HfTiMo2Si8 (space group Pm) / SevenNet-l3i5 (machine-learned potential) / volume: 14.6 Å3/atom
TaVO5 (space group P21/m), biaxially strained by +2% in the (100) plane / PET-OMAD-S (machine-learned potential) / volume: 13.2 Å3/atom [lab value: unstrained TaVO5 (Pnma): volume 16.19 Å³/atom (diffraction)]
KTa3O8 (space group Pmmn) / DFT-PBEsol (remark: doubtful) / orientationally averaged effective hole mass (harmonic average): 6.419 m_0
Ba2TiPbO6 (space group Fm-3m) / revPBE / me*: 0.34 m_0